Computed values

Calculations on RbCu4PoS2 (#99) with DFT-r2SCAN yield an enthalpy of formation of -0.39 eV per atom.
Calculations on Ca3MgTiN4 (Pnna) with DFT-r2SCAN yield an enthalpy of formation of -1.27 eV per atom.
Calculations on La3SnO (Pm-3m) with r2SCAN+rVV10 yield an enthalpy of formation of -1.72 eV per atom.
Calculations on NbMoSe4 (Pm) with rev-vdW-DF2 yield an enthalpy of formation of -0.77 eV per atom.
Calculations on C15 ScCo2 with r2SCAN+rVV10 yield an enthalpy of formation of -0.27 eV per atom. In the lab, it shows a formation enthalpy of -97.5 kJ/mol (give or take 0.022, by direct synthesis calorimetry).
Calculations on PtAlSe (#14) with DFT-r2SCAN yield an enthalpy of formation of -0.77 eV per atom.
Calculations on Hg4TaCl6 (C2/m) with r2SCAN+rVV10 yield an enthalpy of formation of -1.03 eV per atom.
With DFT-r2SCAN, we obtain for LaPtSn3 (#107) an enthalpy of formation of -0.70 eV per atom.
Calculations on KLaHf2O6 (#146) with DFT-r2SCAN yield an enthalpy of formation of -3.52 eV per atom.
With DFT-r2SCAN, we obtain for Li2SrSb2 (#139) an enthalpy of formation of -0.88 eV per atom.
With DFT-r2SCAN, we obtain for SrCd2In (I4/mcm) an enthalpy of formation of -0.24 eV per atom.
Calculations on BaPtO2 (#63) with DFT-r2SCAN yield an enthalpy of formation of -1.79 eV per atom.